HSE06@PBE predicts that YNbO₄ (No. 4) has a calculated band gap of 4.6 eV. Experiment gives YNbO4 (C2/c) a band gap of 4.1 eV.
DFT-LDA predicts that CuNiRh₄S₈ (No. 216) has a calculated band gap of 0.0 eV.
DFT-LDA predicts that α-GeSe has a calculated band gap of 0.3 eV. In experiments on it, the band gap is 1.14 eV (orthorhombic, single crystal).
r2SCAN+rVV10 predicts that a 2D sheet of HfZrN₂I₂ (No. 160) (2 layers) has a calculated band gap of 1.0 eV.
r²SCAN gives a (112̄0)-oriented GaAlSb₂ surface (No. 160) (4.4 Å film) a calculated band gap of 1.4 eV.
DFT-LDA gives the (11-20) surface of MgPbSSe (R3m) (6.1 Å film) a calculated band gap of 0.6 eV.
GGA-PBE gives a (010)-oriented CoTe₂ surface (No. 58) (9.3 Å film) a calculated band gap of 0.0 eV. Measurements on bulk CoTe2 (Pnnm) find a band gap of 0 eV (a metal, no gap).
r²SCAN predicts that TiSn₃S₄Se₄ (No. 160) has a calculated band gap of 0.3 eV.
GGA-PBEsol predicts that PbGe₉ (No. 8) has a calculated band gap of 0.0 eV.
r²SCAN predicts that Mg3ZnSe4 (Cmmm) has a calculated band gap of 0.9 eV.
HSE gives NaLiGa₂Te₄ (No. 82) a calculated band gap of 2.4 eV.
GGA-PBE gives Y4AlGaN6 (R3) a calculated band gap of 2.1 eV.